Compound & Space group & System & Functional & Result & experiment \\
\hline
Nb$_3$ReFe$_3$ & P6/mmm, no. 191 & - & r2SCAN & largest local moment 2.44 μ_B; volume magnetization μ$_{0M}$ 0.00 T; absolute DOS spin polarization at E$_F$ 0.0 %; FM stabilisation energy against the most favourable competing order -40 meV per magnetic atom & - \\
Mn$_5$Ni$_5$H & C2/m, no. 12 & - & r2SCAN & formation enthalpy -0.2 eV/atom & - \\
LiCa$_2$GdS$_4$ & I4/mmm, no. 139 & - & r2SCAN & magnetization M 0.0 μB per atom & - \\
YbBe$_2$P$_2$ & P$\bar{3}$m1, no. 164 & spin-restricted & r2SCAN & incompressibility 89 GPa & - \\
lutetium chloride & R$\bar{3}$, no. 148 & - & r2SCAN+D4 & formation enthalpy -2.6 eV/atom & LuCl3 (C2/m): formation enthalpy -227.8 kcal/mol (298 K, solution calorimetry) \\
KCrI$_3$ & Pnma, no. 62 & - & PBE & formation enthalpy -0.7 eV/atom & - \\
NH4SnI5 & P-42m & - & HSE06 & computed minimum direct energy gap 2.02 eV & - \\
BaCuFeS$_3$ & Ama2, no. 40 & - & r2SCAN & computed band gap 0.6 eV & - \\
Fe2GeSe5 & C2 & - & BEEF-vdW & formation enthalpy -0.2 eV/atom & - \\
Sr$_3$Fe$_4$O$_7$ & Cmmm, no. 65 & double counting: following, kelvin: 600 & PBEsol+DMFT at 600 K & magnetic-ion share of the DOS at whichever edge of that gap has the smaller share 69 % & - \\
NaRhHg$_3$ & Pm$\bar{3}$m, no. 221 & - & r2SCAN & volume per atom 28 Å³/atom & - \\
arsenic trifluoride & Pna2$_1$, no. 33 & - & r2SCAN+D4 & magnetization M 0.0 μB per atom & - \\
NaIO2F2 & Cmcm & - & PBE & formation enthalpy -1.4 eV/atom & formation enthalpy -848.7 kJ/mol (298 K, solution calorimetry) \\
UOI4 & I4/m & - & r2SCAN+rVV10 & mass density 5.75 g/cm³; energy relative to competing phases 80 meV atom⁻¹; cohesive energy 3.75 eV/atom & - \\
Os2TiGe & Fm-3m & - & r2SCAN & mass density 14.77 g/cm³; cohesive energy 6.63 eV/atom; density of states at the Fermi energy 0.015 per eV per atom & - \\
CsLiHgS$_2$ & Cmme, no. 67 & - & r2SCAN+rVV10 & volume per atom 25 Å³/atom & - \\